Simulation summary

| Compound | Symmetry | Case | experimental value | Method | Result |
|---|---|---|---|---|---|
| L10 AuCu | P4/mmm | -1% biaxial strain in the (001) plane | unstrained AuCu (tetra-auricupride, P4/mmm): density 15.03 g/cm³ | GGA-PBE | volumetric mass density 14.47 g/cm³; ⟨d<sub>NN</sub>⟩ 2.722 Å; minimum distance from Cu to its nearest neighbors 2.722 Å |
| gallium aluminum phosphide (GaAlP<sub>2</sub>) | P3m1 | at a pressure of 2 GPa | - | GFN1-xTB (tight binding) | atomic volume 21 Å3/atom |
| wolfram (W) | Fm-3m | - | W (Im-3m): volume 15.85 Å³/atom (298 K, diffraction) | GGA-PBEsol | atomic volume 16 Å3/atom |
| paraelectric lithium metaniobate | - | at a pressure of 20 GPa | LiNbO3 (R-3c) at ambient pressure: volume 10.29 Å³/atom (diffraction) | DFT-LDA | atomic volume 9 Å3/atom |
| rock-salt VC | Fm-3m | +2% biaxial strain in the (001) plane | - | r²SCAN | lowest Γ-point phonon frequency excluding acoustic modes (imaginary reported as negative) 467.7 1/cm |
| Mg2SSe | P3m1 | - | - | GGA-PBEsol | atomic volume 24 Å3/atom |
| cesium gallium rhenium oxide (CsGaRe<sub>2</sub>O<sub>6</sub>) | P4/mmm | sheared by +3.38% between the [100] and [001] axes | - | RPBE | magnetic moment 0.0 μB per atom |
| B2 nickel monoaluminide | Pm-3m | at a pressure of 4 GPa | - | rSCAN | electronic density of states near the Fermi level (within about 0.2 eV) 0.387 states/eV per atom; average band velocity magnitude at E<sub>F</sub> 7.738 10⁵ m/s |